Benchmark for Rh3Se8 (R-3)

Volume
- experiment: 19.54 Å³/atom (diffraction)
- experiment: 19.29 Å³/atom (diffraction)
- calculated, PBEsol: 19.05 Å³/atom
- calculated, MACE-MPA-0 (machine-learned potential): 20.31 Å³/atom
- calculated, PBE: 20.41 Å³/atom
- calculated, r²SCAN+rVV10: 19.51 Å³/atom
- calculated, r2SCAN: 19.83 Å³/atom
- calculated, PET-OMAD-S (machine-learned potential): 19 Å³/atom

Lattice constant c
- experiment: 10.199 Å (diffraction)
- experiment: 10.197 Å (diffraction)
- calculated, PBEsol: 10.13 Å
- calculated, r2SCAN: 10.3 Å

Lattice constant a
- experiment: 8.489 Å (diffraction)
- calculated, r2SCAN: 8.566 Å
- calculated, PBEsol: 8.462 Å